First-principles data

Crystal; Space group; Case; Theory; Remark; Atomic volume [Å³/atom]; observed
ZnHg2STe2; P3m1; -; PET-MAD-S 1.6 (machine-learned potential); -; 30.0; -
TaVC2; P-6m2; -; DFT (PBE); -; 10.5; -
SnSiGe2; P-4m2, No. 115; -; PET-MAD-S 1.6 (machine-learned potential); -; 24.9; -
AgPt; P3m1, No. 156; superlattice with 2/2 periodicity; EAM (force field); -; 15.8; -
SiSe2; I-42d, No. 122; -; DFT (PBEsol); -; 25.5; SiSe2 (Ibam): volume 28.28 Å³/atom (diffraction)
GaBNAs; P3m1, No. 156; -; SevenNet-l3i5 (machine-learned potential); -; 13.1; -
MoWS3Se; P3m1, No. 156; superlattice with 1/1 periodicity; GFN1-xTB (tight binding); doubtful: it relaxed to a cell whose proportions differ from the given one's by over 8%; 17.7; -
Nb2S3Te; P3m1; -; rev-vdW-DF2; -; 21.0; -
K2TaNbO6; R-3m, No. 166; superlattice with 2/2 periodicity; DFT (PBE); -; 13.1; -
MoWGe2Si2; Cmmm; 1 + 1 superlattice; PET-OMat-S (machine-learned potential); -; 14.5; -
Hf4Pt2AlGa; Pmmm, No. 47; superlattice with 2/2 periodicity; DFT (PBEsol); -; 17.6; -
InAlPBi; P3m1, No. 156; -; DFT (PBE); -; 29.2; -